CaSbO2Cl [P21/m] by GW (G₀W₀@HSE06) -> calculated E_gap 5.44 eV
MgCdHgSe3 [P3m1] by HSE06@PBE -> calculated E_gap 1.09 eV
delafossite CuGaO2 [R-3m], +0.5% biaxial strain in the (10-10) plane by r²SCAN50 -> calculated E_gap 5.79 eV [experimental value: unstrained CuGaO2 (R-3m): band gap = 2.55 eV (powder, optical absorption)]
Y2SnN [R-3m] by HSE -> calculated E_gap 0.00 eV
AgAlTeSe [Pm] by HSE (remark: doubtful) -> calculated E_gap 0.33 eV
Mg4SiGeO8 [F-43m] by DFT-LDA -> calculated E_gap 3.99 eV
Sr4SnGeO8 [C2/m] by RS-DDH -> calculated E_gap 5.45 eV
YZrF6 [Fm-3m], +1% uniaxial strain along [110] by HSE -> calculated E_gap 0.00 eV
delta′-dititanium nitride, +2% biaxial strain in the (001) plane by HSE -> calculated E_gap 0.00 eV
LaPd2PtAuAg [Cm] by HSE -> calculated E_gap 0.00 eV
CdAg3 [P-6m2] by DFT-LDA -> calculated E_gap 0.00 eV
AgAlTe2 [I-42d], at 4 GPa by GGA-PBEsol -> calculated E_gap 1.38 eV [experimental value: AgAlTe2 (chalcopyrite, I-42d) at ambient pressure: band gap = 2.2 eV]
Mg3ZnO4 [C2/m], +1.5% biaxial strain in the (100) plane, other dimensions held by HSEsol -> calculated E_gap 4.80 eV
BaMgAl3 [I-4m2], +1% uniaxial strain along [100] by r²SCAN -> calculated E_gap 0.00 eV
SnHfSiGeO7 [P1] by optB88-vdW -> calculated E_gap 3.10 eV
Mg2Cd2HgTe5 [R3m], -2.4% biaxial strain in the (0001) plane by HSEsol+SOC -> calculated E_gap 1.05 eV